Crystal  Space group  Functional  Remark  Volume [Å³/atom]  measured
La$_4$Cu$_8$Ge$_2$Sb$_5$P  No. 121  r2SCAN  -  20.3  -
Zr$_2$NbAg  No. 123  r²SCAN+D3(BJ)  -  19.9  -
Ca$_3$MgAg$_2$  No. 123  r2SCAN  -  27.2  -
Mg2GaSbN4  Pmc21  PET-OMAD-S+D3(BJ) (machine-learned potential)  -  12.7  -
Zr$_2$TaSi$_2$  No. 127  r2SCAN  -  17.6  -
Fe$_4$As$_4$SbP$_3$  No. 8  PET-OMat-S (machine-learned potential)  -  14.9  -
CdHg3Se4  Pmn21  PBEsol  -  28.9  -
Ta$_2$Nb$_2$As$_7$P  No. 1  PET-OMat-S (machine-learned potential)  -  18.1  -
CaYAgS3  P21/m  PBEsol  -  21.4  -
Ra$_4$Mg$_4$SbP$_3$H$_4$  No. 156  HSE06  -  23.7  -
TiSb$_2$P$_2$  No. 38  SevenNet-0 (machine-learned potential)  doubtful: it relaxed to a cell whose proportions differ from the given one's by over 8%  21.0  -
Cd$_4$ZnS$_4$Se  No. 44  HSE06  -  24.9  -
Ti$_4$AuC$_2$Sb  No. 187  PET-OMat-S (machine-learned potential)  -  14.6  -
YAuSi  No. 36  TM  -  20.0  YAuSi (P63mc): volume = 20.03 Å³/atom (diffraction)
Hf$_5$Ga  No. 65  PET-MAD-S 1.6 (machine-learned potential)  -  20.7  -
HgCoS$_2$  No. 166  r2SCAN  -  18.5  -
Cu$_3$Ni$_3$Sb$_2$  No. 69  PBEsol  -  13.2  -
Cu3AsTe4  Pmn21  r2SCAN  -  26.4  -
BaCoTe₂O₈  C2/m, monoclinic  r2SCAN  -  16.2  -
ζ′-Ag$_2$Ga  -  r2SCAN  -  16.8  -
SiTeS  No. 5  BEEF-vdW  -  35.4  -
Y2Sc2GeBiTe2  P2/m  PBEsol  -  26.2  -
nickel monoselenide (NiSe)  No. 176  r2SCAN  -  21.2  NiSe (P63/mmc): volume = 15.55 Å³/atom (diffraction)
diantimony tritelluride (Sb$_2$Te$_3$)  No. 12  PBEsol+D3  -  30.4  Sb2Te3 (R-3m): volume = 31.24 Å³/atom (diffraction)